DFT results

With r²SCAN, we obtain for radium scandium oxide (Ra₃Sc₂O₆) (#7) a volume of 19 Å³ per atom.
With r2SCAN, averaged at 300 K, we obtain for HfW2O8 (P-3m1) a direction-averaged hole mass of 4.69 m_e.
With r2SCAN+rVV10, we obtain for B2 PtSc a formation energy from the elements of -1.3 eV atom⁻¹. When PtSc (Pm-3m) is measured, the formation enthalpy is -209.6 kJ/mol.
With r²SCAN, we obtain for RbBF₄ (#216) a volume of 17 Å³ per atom. As measured, RbBF4 (Pnma) has a volume of 15.61 Å³/atom (diffraction).
Calculations on BiLi₃HS₄ (#187) with r2SCAN+rVV10 yield a volume of 18 Å³ per atom.
With r2SCAN+rVV10, we obtain for LiBiO3 (C2/m) a volume of 13 Å³ per atom.
Calculations on SrSi (Pnma) with r²SCAN yield a magnetic moment of 0.0 μ_B/atom.
With r²SCAN, we obtain for LiSi₂N₃ (#36) a shear modulus G of 132 GPa and a Young's modulus of 314 GPa.
Calculations on the (112) surface of cesium tantalum nitride (CsTaN₂) (#122) with r2SCAN+rVV10 (remark: may be polar) yield a surface energy γ of 1.8 J/m^2.
Calculations on the (010) surface of Ni₄SiP (#26) with learned potential, on a structure that it relaxed and DFT didn't yield a H adsorption energy from a machine-learned potential (structure relaxed with the same potential) of -0.49 eV.
Calculations on lithium lanthanum iridium hydride (Li₂LaIrH₈) (#147) with HSE yield a calculated electronic band gap of 3.0 eV.
With r2SCAN+rVV10, we obtain for Hg₂GeO₄ (#70) a magnetic moment of 0.0 μ_B/atom.
Calculations on anhydrite (CaSO₄) with r²SCAN yield an ionisation energy of a hydrogen-like donor of 248.29 meV, a donor Bohr radius of 4.8 Å and a static relative permittivity ε_r screening a point charge of 6.6.
With GGA-PBE, we obtain for AcCo (Cmcm) (no spin) a mass density of 8.89 g cm⁻³, a cohesive energy per atom of 4.33 eV atom⁻¹ and an electronic density of states at the Fermi level N(E_F) of 0.80 per eV per atom.
With r2SCAN+rVV10, we obtain for lutetium bismuth oxide (LuBiO₄) (#125) a volume of 12 Å³ per atom.
Calculations on a 2H-BP drift region with a thickness of 20 µm and a doping level of 2 × 10¹⁵ cm⁻³ with VASP (PBE) (remark: an upper limit) yield a log10 of the tunneling current density at breakdown of -20 A/cm².